Calculated properties

## MgZnSe$_2$ (Cm), +2.4% uniaxial strain along [001]
GLLB-SC results
hole mass (harmonic mean over directions): 0.451 m_e

## KLaTi$_2$O$_6$ (I$\bar{4}$2m), +2% uniaxial strain along [001]
PBEsol results
volume: 11.8 Å³/atom

## CdHfMoO$_6$ (P312)
r2SCAN results
hole mass (harmonic mean over directions): 1.169 m_e

## InAlAsSb (R3m)
PBE results
formation energy: -0.17 eV/atom

## In$_2$PO$_5$ (P$\bar{1}$), -1.5% biaxial strain in the (001) plane, other dimensions held
MACE-MPA-0+D3(BJ) (machine-learned potential) results
energy relative to the unstrained cell: 4.719 meV/atom
mean in-plane stress, positive in tension: -4.070 GPa

## CdZrNSb (P3m1)
PET-OMat-S (machine-learned potential) results
remark: without LO-TO splitting
highest zone-center phonon: 679 cm-1

## SbGaNP (Pm), -0.75% uniaxial strain along [001]
MACE-MPA-0 (machine-learned potential) results
volume: 18.8 Å³/atom

## TlBi (P4/mmm)
LDA results
density of states within about 0.4 eV of the Fermi level: 0.511 states/eV per atom

## Al$_4$PAs$_2$Sb (Pm), -0.75% biaxial strain in the (010) plane
HSE06@PBE results
calculated smallest direct gap: 1.548 eV

## CsCl-type RuZr
SCAN results
formation energy: -0.82 eV/atom
measured: formation enthalpy -137 kJ/mol, or -0.712 eV/atom (calorimetry)

## Sb$_4$Bi$_3$I$_3$ (C2/m)
PBE results
volume: 37.9 Å³/atom

## sulvanite-type Cu$_3$NbS$_4$
PBE results
density: 4.020 g/cm³
mean distance to the nearest neighbour: 2.340 Å
lattice constant a: 5.541 Å
mean distance from the Nb site to its 4 nearest neighbours: 2.320 Å
measured: a = 5.501 Å (powder XRD)

## Ba$_3$ZrTi$_2$O$_9$ (Pmm2), at 2.5 GPa
PW91 results
remark: doubtful
hole mass (harmonic mean over directions): 1.232 m_e

## MgCu2-type ScNi$_2$, +3.6% shear strain between [110] and [001]
PBEsol results
density of states within about 0.2 eV of the Fermi level: 0.714 states/eV per atom
energy relative to the unstrained cell: 4.576 meV/atom
shear stress: 3.081 GPa

## HfAu$_2$ (I4/mmm), at 4 GPa
PBEsol results
remark: without LO-TO splitting
highest zone-center phonon: 156 cm-1

## NaAsTe2 (P4/mbm)
r2SCAN results
density: 5.070 g/cm³
mean distance to the nearest neighbour: 2.928 Å
lattice constant a: 7.922 Å
lattice constant c: 3.686 Å
mean distance from the Na site to its 14 nearest neighbours: 3.621 Å